Compound  Space group  System  Theory  Remark  Volume [Å³ per atom]  expt.
Al2S3 (aluminium sulphide)  R-3c, #167  (0001) biaxial strain, ε = -3%  DFT (PBE)  -  16.8  -
Fe1 Ga4 Mn1 O8  F-43m, #216  -  DFT (r2SCAN)  not the ground state  10.8  -
CsH2PO4 (CDP)  P21, #4  (001) biaxial strain, ε = -1.6%  PBE+D3(BJ)  -  14.6  unstrained CsH2PO4 (P21): volume 14.64 Å³/atom (diffraction)
L12 NiAu3  Pm-3m  -1.5% uniaxial strain along [110]  EAM (force field)  -  15.5  -
Br6 Cs2 Pb1 Sn1  Fm-3m, #225  uniaxial strain ε = -0.8% along [001]  MACE-MPA-0+D3(BJ) (machine-learned potential)  -  40.4  -
BiSbSe3  R3m  at 4 GPa  DFT (r2SCAN)  -  25.1  -
Mo4 S1 Se3 Te4  P3m1, #156  -  PBE+D3(BJ)  -  21.4  -
La1 Te6 Y1  Amm2, #38  -  PBE+D3(BJ)  -  29.9  -
Ca1 S2 Se2 Sn3  P4/mmm, #123  -  DFT-LDA  -  24.2  -
CaCdHg6S8  P-42m  at 4 GPa  DFT (PBEsol)  -  24.2  -
Mo1 O5 Re1  Cc, #9  (100) biaxial strain, ε = +1%  DFT (PBE)  -  12.0  -
ordered Ge0.125Si0.875C  R3m, #160  (0001) biaxial strain, ε = +0.8%  PET-OMat-S (machine-learned potential)  -  10.8  -